compound  symmetry  system  theory  remark  result  lab value
AuCdSb  F-43m  -  PBE  -  lattice constant a 6.675 Å; crystallographic density Dx 9.630 g/cm3; avg. NN distance rNN 2.890 Å; minimum interatomic distance 2.890 Å  -
LuScSi2O7  C2  Cd replacing Sc, 1/4 substitution  PBE  -  lattice constant a 6.701 Å; cell parameter along the b axis 8.830 Å; c lattice constant 4.767 Å; average nearest-neighbor distance at the 6-coordinate dopant site 2.327 Å; volume change per atom 1.925 %  -
SnPbGe2  Pmm2  In replacing Sn, 12.5% In-doped  PBEsol  -  lattice constant a 4.148 Å; cell parameter along the b axis 4.447 Å; c lattice constant 6.485 Å; average nearest-neighbor distance at the 4-coordinate dopant site 2.773 Å; volume change per atom -0.502 %  -
Ni2GeSi  Pmn21  -  PBE  doubtful  lattice constant a 3.362 Å  -
corundum-type In2O3  R-3c  Zr replacing In, 1/12 substitution  PBEsol  -  lattice constant a 5.538 Å; c lattice constant 14.61 Å; average nearest-neighbor distance at the 6-coordinate dopant site 2.126 Å; volume change per atom 1.163 %  -
Ge4STe3  Pm  -  PBEsol  -  lattice constant a 4.209 Å; cell parameter along the b axis 4.063 Å; c lattice constant 11.66 Å; conventional unit-cell parameter β 92.25 deg  -
B2 ScAg  -  -  PBEsol  -  lattice constant a 3.381 Å; crystallographic density Dx 6.568 g/cm3; avg. NN distance rNN 2.928 Å; minimum interatomic distance 2.928 Å  a = 3.412 Å (CsCl type, 298 K)
MoTe2  P21/m  -  PBE+D3(BJ)  -  lattice constant a 6.335 Å; cell parameter along the b axis 3.471 Å; c lattice constant 13.27 Å; crystallographic density Dx 8.016 g/cm3; avg. NN distance rNN 2.729 Å; conventional unit-cell parameter β 94.00 deg  a = 6.339, b = 3.466, c = 13.844 Å (1T' monoclinic, X-ray diffraction, on the paper's own axes), density = 7.67 g/cm³ (β, monoclinic)
YPtZn  I4mm  -  PBEsol  -  lattice constant a 3.513 Å; c lattice constant 9.046 Å  -
Th2SiGe  Pmc21  -  r²SCAN  -  lattice constant a 4.274 Å; cell parameter along the b axis 5.944 Å; c lattice constant 7.918 Å; crystallographic density Dx 9.325 g/cm3; avg. NN distance rNN 2.937 Å; minimum interatomic distance 2.813 Å  -
TaNbS3Se  P3m1  -  PBE+D3(BJ)  -  lattice constant a 3.327 Å; c lattice constant 11.84 Å  -
ZrTa2Si6  C222  -  r²SCAN  -  lattice constant a 4.868 Å; cell parameter along the b axis 8.363 Å; c lattice constant 6.661 Å; crystallographic density Dx 7.612 g/cm3; avg. NN distance rNN 2.589 Å; Ta–neighbour distance averaged over the 10 closest atoms 2.732 Å  -
zinc-blende AlSb  -  -  r²SCAN  -  lattice constant a 6.184 Å; crystallographic density Dx 4.179 g/cm3; avg. NN distance rNN 2.678 Å; minimum interatomic distance 2.678 Å  a = 6.136 Å (sphalerite, 298 K), density = 4.3 g/cm³
RbCu4S3  P4/mmm  Se replacing S (8-fold site), 1/12 substitution  PBEsol  -  lattice constant a 3.851 Å; c lattice constant 9.445 Å; average nearest-neighbor distance at the 8-coordinate dopant site 2.523 Å; volume change per atom 1.112 %  -
Ga5As4Sb  Cm  Se replacing As (site 2 of 4), 1/12 substitution  LDA  -  lattice constant a 7.072 Å; cell parameter along the b axis 4.076 Å; c lattice constant 16.58 Å; average nearest-neighbor distance at the 4-coordinate dopant site 2.562 Å; volume change per atom 0.968 %  -
Cu  -  (111) film, about 8 Å thick  PBEsol  -  lattice constant a 2.522 Å; avg. NN distance rNN 2.512 Å; out-of-plane distance between the outermost atoms 6.144 Å  -